DFT results

According to GGA-PBE, L1₁-ordered PtCu (remark: without LO-TO splitting) has a maximum zone-center phonon frequency (no LO-TO splitting) of 242 cm⁻¹.

According to PET-MAD-S 1.6 (machine-learned potential), GaB2P3 in I-4m2 (remark: without LO-TO splitting) has a maximum zone-center phonon frequency (no LO-TO splitting) of 739 cm⁻¹.

According to GGA-PBEsol, B2PSb in P-4m2 (remark: without LO-TO splitting) has a maximum zone-center phonon frequency (no LO-TO splitting) of 704 cm⁻¹.

According to r²SCAN, TaWMoAl in F-43m (remark: without LO-TO splitting) has a maximum zone-center phonon frequency (no LO-TO splitting) of 323 cm⁻¹.

According to DFT-LDA, infinite-layer CaCuO2 (remark: without LO-TO splitting) has a maximum zone-center phonon frequency (no LO-TO splitting) of 641 cm⁻¹. As measured, CaCuO2 (infinite-layer, P4/mmm) has a highest zone-centre phonon of 573 cm⁻¹ (film, 300 K, infrared reflectivity).

At the DFT-LDA level, fluorite-type ScH2 in Fm-3m (remark: without LO-TO splitting) shows a maximum zone-center phonon frequency (no LO-TO splitting) of 1231 cm⁻¹.

According to GGA-PBE, hcp Ti (remark: without LO-TO splitting) has a maximum zone-center phonon frequency (no LO-TO splitting) of 184 cm⁻¹.

According to DFT-LDA, rock-salt PbSe in Fm-3m (-0.8% isotropic strain within the (001) plane) (remark: without LO-TO splitting) has a maximum zone-center phonon frequency (no LO-TO splitting) of 54 cm⁻¹. Measurements on unstrained PbSe (Fm-3m) find a zone-centre TO phonon of 44 cm⁻¹ (300 K).

At the GGA-PBEsol level, ScAuSi in F-43m (remark: without LO-TO splitting) shows a maximum zone-center phonon frequency (no LO-TO splitting) of 269 cm⁻¹.

At the GFN1-xTB (tight binding) level, B1 TiC (at p = 9 GPa) (remark: without LO-TO splitting) shows a maximum zone-center phonon frequency (no LO-TO splitting) of 414 cm⁻¹.

At the PET-OMat-S (machine-learned potential) level, LiBSiO4 in I-4 (remark: without LO-TO splitting) shows a maximum zone-center phonon frequency (no LO-TO splitting) of 971 cm⁻¹.

At the r²SCAN level, KCaF3 in Pm-3m (remark: without LO-TO splitting) shows a maximum zone-center phonon frequency (no LO-TO splitting) of 455 cm⁻¹.